Computed values

- Na (Im3̄m), starting from a body-centered cubic lattice: PBEsol bulk modulus B 9 GPa [experimental value: bulk modulus = 7 GPa]
- TiSiO4 (I-4m2), +2.4% uniaxial strain along [110]: PBEsol strain energy 3.990 meV per atom, uniaxial stress (tension positive) 5.487 GPa
- TiIn₃N₄ (Pm3̄m): PBEsol Poisson's ratio (Voigt–Reuss–Hill average) 0.293, v_L (polycrystal) 6.357 km s⁻¹, polycrystalline transverse sound velocity 3.441 km s⁻¹, Θ_D (elastic) 499.8 K
- rock-salt ScAs (Fm3̄m), at p = 15 GPa: r2SCAN near-Fermi-level density of states (DOS, window half-width ≈ 0.2 eV) 0.112 states/eV per atom
- TaV3 (Fm-3m): PET-OMAD-S (machine-learned potential) shear modulus (VRH average) 10.59 GPa, aggregate Young's modulus Y (VRH) 31.09 GPa, maximum phonon frequency at Γ (simulation cell) 257.0 cm^-1, enthalpy of mixing ΔH_mix with respect to pure Im3̄m vanadium and Im3̄m tantalum 40.10 meV per atom, Poisson's ratio (Voigt–Reuss–Hill average) 0.469, v_L (polycrystal) 4.277 km s⁻¹
- ordered Sc₀.₅In₀.₅N (R3m), at p = 10 GPa: LDA (VWN) orientationally averaged effective hole mass (harmonic average) 0.966 m0
- PbSb2O6-type SrSb₂O₆ (P3̄1m): MS2 theoretical energy band gap 3.34 eV [experimental value: band gap = 5.0 eV (powder, optical)]
- half-Heusler LuNiSb (F-43m): LDA (remark: without LO-TO splitting) highest phonon wavenumber at q = 0 (without LO–TO splitting) 203 cm^-1
- MgZnSn (F4̄3m): PBEsol heat of formation -0.13 eV/atom
- gamma-TiAl (P4/mmm), at 2 GPa: LDA (remark: without LO-TO splitting) highest phonon wavenumber at q = 0 (without LO–TO splitting) 326 cm^-1
- GaBPSb (P3m1): PBEsol bulk modulus B 92 GPa
- InBN₂ (P4̄m2), (001) biaxial strain, ε = -2%: GW (G0W0 from PBE) theoretical min. direct gap 1.437 eV